DFT results

r2SCAN gives ScGa2RhO6 in #2 a formation energy from the elements of -2.2 eV atom⁻¹.
r²SCAN+U predicts that NiPtO3 in #33 has a formation energy from the elements of -0.9 eV atom⁻¹.
HSE06 gives LiGaGe2N4 in #7 an average volume per atom of 11 Å³ per atom.
r2SCAN gives the (103) surface of Mg3Hf2TiPt6 in I4/mmm a surface energy γ of 1.5 J/m2.
r2SCAN gives Pb2GeTa4O13(101) surface in #4 a surface energy γ of 0.9 J/m2.
Boltzmann equation in r²SCAN+U gives CuZn2As2O6 in #55 (temperature: 300) a mean fractional phonon linewidth ⟨Γ/ω⟩ at room temperature from r²SCAN+U of 4.8 % and a fraction of the lattice thermal conductivity from wave-like tunneling at room temperature in r2SCAN with a Hubbard U correction of 27 %.
r2SCAN gives PbPtO2 in Imma a formation energy from the elements of -0.9 eV atom⁻¹.
HSE06 predicts that ordered W0.5Mo0.5S2 in #166 has a calculated smallest direct band-gap energy E_g,dir of 1.86 eV. In the lab, W0.5Mo0.5S2 (alloy, 2H, P63/mmc) shows a smallest direct gap of 1.94 eV (80 K, reflectance spectroscopy).
r2SCAN gives Mg2ZnAs2 in #142 a modulus of rigidity (G) of 30 GPa and a Young's modulus E of 76 GPa.
r²SCANh predicts that ordered Ga0.5Al1.5O3 in #148 has a formation energy from the elements of -3.0 eV atom⁻¹.
HSE06 predicts that GeOF2 in #152 has an average volume per atom of 16 Å³ per atom.
Boltzmann equation in r²SCAN gives Ba3Tb4O9 in #4 (temperature: 300) a directionally averaged lattice thermal conductivity κ_L at room temperature from the r2SCAN phonon BTE of 1.20 W m⁻¹ K⁻¹, a κ_lat along the lowest-conductivity axis (T = 300 K, BTE, r²SCAN) of 1.10 W m⁻¹ K⁻¹, a highest-to-lowest directional ratio of lattice thermal conductivity κ_l at room temperature obtained by solving the BTE with r2SCAN force constants of 1.16, an average frequency-normalised phonon broadening at room temperature at the r2SCAN level of 7.1 % and a wave-like tunneling fraction of the lattice thermal conductivity at room temperature calculated with r2SCAN of 49 %.
r2SCAN gives NbCu2 in #191 (no spin) a formation energy from the elements of 0.0 eV atom⁻¹.
r²SCAN+rVV10 gives Bi2Mg2Te5 in #164 an average volume per atom of 31 Å³ per atom.
HSE06 gives SnGeTe2 in R3m a calculated smallest direct band-gap energy E_g,dir of 0.66 eV.
perturbation theory (r²SCAN) gives Cd2SnGeP4 in I-4 an electronic contribution to the dielectric constant as entered in AMSET of 10.8.
r2SCAN predicts that Co3Ga3O8(110) surface in #212 has an ionization energy of 5.3 eV.
AMSET (on r²SCAN's bands) gives SrCa2GeS4 in Cm (wavelength: 580, thickness: 500, diameter: 5, bias: 0, gap: HSE06, bands: semilocal) an electron mobility in the photodiode of 94.5 cm2/V·s and a photodiode hole mobility μ_h of 87.9 cm2/V·s.
r2SCAN predicts that GdY3O6(111) surface in #206 has a surface energy γ of 1.0 J/m2.
r2SCAN gives the (0001) surface of CdAlSiAs3 in P31 (remark: may be polar) a surface energy γ of 0.7 J/m2.
r²SCAN, harmonic predicts that Li2LuYFe2H12 in #122 (element: Li) has a min ω_opt(Γ) (r2SCAN, < 0 if imaginary) of 95 cm⁻¹, a r2SCAN maximum zone-center phonon frequency without the nonanalytic correction of 1883 cm⁻¹, a minimum r2SCAN phonon frequency at cell-doubling zone-boundary points (negative if imaginary) of 73 cm⁻¹, a r2SCAN most negative phonon frequency (0 if no imaginary modes) of 0 cm⁻¹, a r²SCAN maximum phonon frequency ω_max of 1884 cm⁻¹ and a mean vibrational frequency from the r²SCAN functional of 842 cm⁻¹.
an optimally tuned hybrid (PBE-based) gives ordered Sr0.5Ca0.5O in #166 a tuned fraction of short-range exact exchange of 27.5 % and a mean-square spread of the Wannier orbital chosen for optimal tuning of 1.25 Å².
r²SCANh predicts that ordered Hg0.5Zn0.5S in #122 (remark: without LO-TO splitting) has a highest optical phonon frequency at Γ of 319 cm⁻¹.
anisotropic Eliashberg theory in r²SCAN gives Na4F in #166 a superconducting transition temperature from anisotropic Eliashberg theory with the r2SCAN functional of 0.0 K.
r2SCAN gives GaBP2 in #122 a modulus of rigidity (G) of 95 GPa and a Young's modulus E of 227 GPa.
HSE06 predicts that CsLu(SeO3)I2 in #11 has an average volume per atom of 29 Å³ per atom.
r²SCAN+rVV10 predicts that AgCu2TaTe4(102) surface in #111 has a surface energy γ of 0.6 J/m2.
Boltzmann equation in r²SCAN+U+rVV10 gives Rb2CuScCl6 in #225 (temperature: 300) an average phonon linewidth-to-frequency ratio at room temperature from the Boltzmann transport equation with r2SCAN+U of 24.28 %.
r2SCAN predicts that ZnBeVBO6 in C2 has a density of 3.80 g cm⁻³, a signed distance to the hull of all other phases (positive above) of 143 meV per atom and an E_coh of 5.65 eV atom⁻¹.
Boltzmann equation in PET-OMat, on a structure that the potential relaxed and DFT didn't predicts that Ni6MnO8 in #225 (temperature: 300) has a coherence (tunnelling) conductivity normalised to total κ_L at room temperature (BTE, MLIP force constants) of 3.64 %, a fraction of the scattering of heat-carrying phonons arising from four-phonon (4ph) processes at room temperature in a Boltzmann transport calculation with a machine learning interatomic potential (MLIP) of 5.2 %, a MLIP-BTE mean free path Λ_50 at 50% thermal conductivity accumulation at room temperature of 73.6 nm, a κ_lat (a axis, 300 K, MLIP-BTE) of 13.18 W m⁻¹ K⁻¹, a phononic thermal conductivity κ_ph parallel to the crystallographic b axis at room temperature from the BTE with a machine learning potential (MLP) of 13.18 W m⁻¹ K⁻¹ and a lattice thermal conductivity κ_L in the c direction at room temperature from the phonon BTE with a machine learning interatomic potential of 13.18 W m⁻¹ K⁻¹.
r2SCAN gives ordered ZnGeSb1.5As0.5 in #5 an average volume per atom of 27 Å³ per atom.
r2SCAN gives Zn4SnP4 in #115 (temperature: 300) a c-axis lattice thermal conductivity at room temperature from the Boltzmann transport equation with r2SCAN of 3.73 W m⁻¹ K⁻¹.